GGA-PBEsol gives CaCu5-type LaNi5 an average volume per atom of 13.7 A^3/atom. Measurements on it find a volume of 14.46 Å³/atom (diffraction).

GW (G0W0 from PBE) predicts that cubic SnGeO4 (space group No. 216) has a theoretical electronic band gap of 4.21 eV.

EAM (force field) predicts that monoclinic TaMo5 (space group No. 10) (+1.5% uniaxial strain along [010]) has a strain energy of 3.260 meV per atom and a stress along the uniaxial loading direction (positive for tension) of 4.386 GPa.

GGA-PBEsol predicts that a 2D sheet of MnBi2Te4 (+6% biaxial strain in its plane) has a mean nearest-neighbor separation of 3.016 Å, a thickness t measured between outermost atomic centres of 10.05 Å, a shortest center-to-vertex distance in the Te coordination polyhedron of 2.955 Å and a longest Te–X distance (X = first-shell neighbor) of 3.061 Å.

GLLB-SC gives Ta2O5 (space group Cmmm) a theoretical minimum vertical band gap of 4.944 eV. Experiment gives Ta2O5 (Amm2) a band gap of 4.0 eV (powder, diffuse reflectance).

SevenNet-0 (machine-learned potential) predicts that trigonal Ag2SnF6 (space group No. 162) has a formation energy per atom of -1.84 eV per atom.

GGA-PBEsol predicts that orthorhombic Lu2RhCoC2 (space group No. 47) (+0.75% biaxial strain in the (100) plane) has a longest Lu–X distance (X = first-shell neighbor) of 2.475 Å and an εzz (z normal to the (100) plane) of -0.261 %.

SCAN gives marcasite-type RuSb2 (space group No. 58) (+2.4% biaxial strain in the (001) plane) (remark: doubtful: the gap is so narrow that the bands may be crossed or inverted) a theoretical minimum vertical band gap of 0.591 eV. Experiment gives unstrained RuSb2 (orthorhombic marcasite-type, Pnnm) a smallest direct gap of 0.79 eV (single crystal, along c, infrared reflectivity).

GGA-PBEsol predicts that orthorhombic Zr2CoNiIn (space group No. 65) (+0.75% biaxial strain in the (001) plane) has an average volume per atom of 16.7 A^3/atom.

GGA-PBE gives Cs2PbMgBr6 (space group Pmm2) an average volume per atom of 37.5 A^3/atom.

r2SCAN meta-GGA gives tetragonal PbTi2SiO6 (space group No. 99) (remark: doubtful) a c-axis lattice parameter of 4.907 Å and a ⟨d⟩ from the Si site to its 4 NNs of 1.930 Å.

r2SCAN meta-GGA predicts that cubic PdRu3 (space group No. 221) has a formation energy per atom of 0.25 eV per atom.

GGA-PBEsol gives GaAl2N3 (space group P3m1) (remark: doubtful) an electron effective mass of 0.25 m_e.

GGA-PBEsol gives AgTaO3 (space group R-3c) (-0.75% uniaxial strain along [0001]) an electron effective mass of 0.45 m_e.

HSE06 hybrid DFT predicts that CdZnSeTe (space group R3m) has a theoretical electronic band gap of 0.93 eV.

revPBE+D3(BJ) gives rhombohedral In3Ga2N2As3 (space group No. 160) a N(E) within ~0.2 eV of EF of 0.160 states/eV per atom.